{"compound": "Fe", "space_group": "Fm3̄m, #225", "method": "WC", "remark": "doubtful: differences from other cells or methods may come from unequal k-meshes, smearings or other settings", "maximum local spin moment [μ_B]": 0.362, "measured": "Fe (γ (fcc)): ordered moment 0.7 μB (for Fe, precipitates in fcc copper, 1.5-4.6 K, neutron diffraction)"}
{"compound": "Li3CuBr6", "space_group": "R3", "method": "r2SCAN meta-GGA", "maximum local spin moment [μ_B]": 0.645}
{"compound": "FeAuClBr₃", "space_group": "P1, #1", "method": "revM11", "maximum local spin moment [μ_B]": 4.008}
{"compound": "Li2NiBr5", "space_group": "Cm", "system": "-1.6% biaxial strain in the (010) plane", "method": "HSE12", "maximum local spin moment [μ_B]": 1.144}
{"compound": "Ni₂CuSrF₈", "space_group": "Cmmm, #65", "method": "HSE06 hybrid DFT", "maximum local spin moment [μ_B]": 1.804}
{"compound": "Cu₃Nb", "space_group": "Pm3̄m, #221", "method": "r2SCAN meta-GGA", "remark": "doubtful", "maximum local spin moment [μ_B]": 1.123}
{"compound": "Co₂GdGe₂", "space_group": "I4/mmm, #139", "system": "applied [001]–[100] shear of +4.5%", "method": "GGA-PBEsol", "remark": "doubtful: the result may have an error that comes from the set-up or the analysis", "maximum local spin moment [μ_B]": 7.024}
{"compound": "Mn₂Pb₂STe₃", "space_group": "C2/m, #12", "system": "same cell size and shape as Pb₂Cd₂STe₃", "method": "DFT-LDA", "maximum local spin moment [μ_B]": 4.548}
{"compound": "IrBa₃O₆", "space_group": "C2/m, #12", "system": "-2.4% isotropic strain within the (010) plane", "method": "GGA-PBEsol", "remark": "doubtful: two programs disagree under PBEsol", "maximum local spin moment [μ_B]": 1.489, "ΔE vs. the undeformed cell [meV atom⁻¹]": 10.37}
{"compound": "Fe₂HfO", "space_group": "Cmmm, #65", "system": "moments aligned ↑↑↓", "method": "r2SCAN meta-GGA", "maximum local spin moment [μ_B]": 2.957, "total energy with respect to the ferromagnetically initialised state [meV per Fe atom]": 46.86}
{"compound": "Ti7In4", "space_group": "R-3m", "system": "+1% uniaxial strain along [0001], other dimensions held", "method": "BEEF-vdW", "remark": "doubtful", "maximum local spin moment [μ_B]": 0.627}
{"compound": "VCrF₆", "space_group": "R3̄, #148", "method": "mBJ", "maximum local spin moment [μ_B]": 2.777}
{"compound": "ZrNiGeAs", "space_group": "P4/nmm, #129", "system": "under an applied pressure of 4 GPa", "method": "DFT-LDA", "maximum local spin moment [μ_B]": 0.001}
{"compound": "Mn₂Cd₂SSe₃", "space_group": "P1, #1", "system": "-1.2% uniaxial deformation along [001]", "method": "r2SCAN meta-GGA", "maximum local spin moment [μ_B]": 4.387, "ΔE vs. the undeformed cell [meV atom⁻¹]": 0.509, "uniaxial stress (tension positive) [GPa]": -0.518}
{"compound": "PtVS₄", "space_group": "P3̄m1, #164", "method": "SCAN", "maximum local spin moment [μ_B]": 1.303}
{"compound": "CrMgF₅", "space_group": "C2/c, #15", "system": "90° spiral magnetic order", "method": "HSE06 hybrid DFT", "maximum local spin moment [μ_B]": 2.849, "energy relative to the ferromagnetically initialized state [meV per Cr atom]": 0.954}
{"compound": "CrLi₂NaF₆", "space_group": "R3̄, #148", "system": "same cell size and shape as NaLi₂MoF₆", "method": "MS1", "maximum local spin moment [μ_B]": 2.846}
{"compound": "Cd2NiO3", "space_group": "P-3m1", "method": "HSE06 hybrid DFT", "maximum local spin moment [μ_B]": 1.706}
{"compound": "WMnPb₂O₆", "space_group": "Fm3̄m, #225", "method": "TASK", "maximum local spin moment [μ_B]": 4.573}
{"compound": "SnMnTl₂Te₄", "space_group": "I4̄2m, #121", "system": "biaxially strained by +2% in the (001) plane, cell otherwise fixed", "method": "GGA-PBEsol", "maximum local spin moment [μ_B]": 3.992, "ΔE vs. the undeformed cell [meV atom⁻¹]": 3.751, "direction-averaged in-plane stress σ_ip (positive for tension) [GPa]": 1.061}
{"compound": "In2CuCrS4", "space_group": "Amm2", "method": "HSEsol", "maximum local spin moment [μ_B]": 4.024}
{"compound": "NbTiVS₆", "space_group": "Cm, #8", "system": "-2.25% strain along the [010] axis, no transverse cell relaxation", "method": "HSE06+D3(BJ)", "maximum local spin moment [μ_B]": 1.383}
{"compound": "AuMn₃N", "space_group": "P4̄m2, #115", "system": "+3% isotropic strain within the (110) plane", "method": "HSE06 hybrid DFT", "maximum local spin moment [μ_B]": 4.131}
{"compound": "FeRbI₃", "space_group": "P6₃/mmc, #194", "system": "parallel spins", "method": "HSE12s", "maximum local spin moment [μ_B]": 3.645}
{"compound": "Au₆PtCoMn", "space_group": "Cm, #8", "method": "HSE06 hybrid DFT", "maximum local spin moment [μ_B]": 4.504}
{"compound": "BiFeO3", "space_group": "P4mm", "system": "+3% uniaxial strain along [100]", "method": "TASK", "maximum local spin moment [μ_B]": 4.054, "measured": "BiFeO3 (R3c): ordered moment 3.9 μB (for Fe, give or take 0.2, including the spin that spreads onto neighbouring oxygen, at 5 K, by inelastic neutron scattering, on a single crystal)"}
{"compound": "W₃VS₄Te₄", "space_group": "P3m1, #156", "method": "rVV10", "remark": "doubtful", "maximum local spin moment [μ_B]": 0.666}
{"compound": "trirutile VTa₂O₆", "system": "+2% isotropic strain within the (001) plane", "method": "r2SCAN meta-GGA", "remark": "not the ground state", "maximum local spin moment [μ_B]": 2.458, "median energy of optical transitions [eV]": 4.936, "ΔE vs. the undeformed cell [meV atom⁻¹]": 9.835, "direction-averaged in-plane stress σ_ip (positive for tension) [GPa]": 6.973}
{"compound": "C₄H₁₂CuN₂O₄", "space_group": "P2₁/c, #14", "system": "under an applied pressure of 1 GPa", "method": "PBEsol+U+SOC", "maximum local spin moment [μ_B]": 0.637, "maximum on-site orbital magnetic moment (absolute value) [μ_B]": 0.039}
{"compound": "MnO", "space_group": "Cm, #8", "system": "under an applied pressure of 4 GPa", "method": "r2SCAN meta-GGA", "maximum local spin moment [μ_B]": 4.306, "measured": "MnO (phase not stated) at ambient pressure: ordered moment 4.58 μB (for Mn, type-II antiferromagnetic phase)"}
{"compound": "MnCsSb", "space_group": "P4/nmm, #129", "method": "DFT-LDA", "maximum local spin moment [μ_B]": 3.563, "measured": "ordered moment 4.31 μB (powder, for Mn, 10 K, neutron diffraction)"}
{"compound": "RuRb₂I₆", "space_group": "Fm3̄m, #225", "method": "DFT-LDA", "maximum local spin moment [μ_B]": 1.272}